DFT results

Crystal  Symmetry  System  experiment  Functional  Bulk modulus [GPa]
Sc3IrC4  Immm  -  -  r2SCAN  201
GdNbO4  C2/c  -  bulk modulus 164 GPa (powder, high-pressure X-ray diffraction)  r2SCAN+rVV10  151
SrMoO4  I41/amd  -  SrMoO4 (I41/a): bulk modulus 69.86 GPa (298 K, adiabatic, Hill average from single-crystal elastic constants, ultrasonic pulse)  r2SCAN  67
ScNi2Ga  Fm-3m  -  -  r2SCAN  147
CeBeN2  I-42d  -  -  r2SCAN  158
RbB3O5  P212121  -  -  r2SCAN+rVV10  29
ZrAl4C4  R-3m  -  -  r2SCAN  185
LiMnCrO4  Imma  -  -  r2SCAN+U  141
Lu2YHg3  P-3m1  -  -  r2SCAN  78
PbZrO4  P-421m  -  -  r2SCAN  144
Ba2IrPt2B2  C2/m  -  -  r2SCAN  125
Mo2NH  P63/mmc  spin polarization neglected  -  r2SCAN  332
La3Ir7B2  R-3m  -  -  r2SCAN  197
Os2TiSi  Fm-3m  -  -  r2SCAN  299
Ni3Cd2In  P6/mmm  -  -  r2SCAN  110
Nb5Sb4  I4/m  -  -  PBE  97
D019 ZrNi3  P63/mmc  -  -  r2SCAN  188
NaInO2  R-3m  -  -  r2SCAN  105
Cr2VN3  R-3m  -  -  PBE  339
Ca2Be4Ge3B6  P4/mmm  -  -  PBE  99
RbAuF4  I4/mcm  -  -  r2SCAN+rVV10  27
BiF3  P63/m  -  -  r2SCAN  60
TaAl2  P6/mmm  -  -  r2SCAN  150
TlBiF6  Amm2  -  -  r2SCAN  105